Calculated properties

r²SCAN gives Cs2AgCl7 (I4/mmm) a volume of 31.2 Å^3/atom.
PET-MAD-S 1.6 (machine-learned potential) gives ordered RhGa0.25Al0.75 (#123) a volume of 13.3 Å^3/atom.
PET-OMat-S (machine-learned potential) gives Ca6SeTe2S3 (C2) a volume of 27.0 Å^3/atom.
GGA-PBEsol gives D03 Fe3Ge a volume of 11.2 Å^3/atom. As measured, Fe3Ge (P63/mmc) has a volume of 12.21 Å³/atom (diffraction).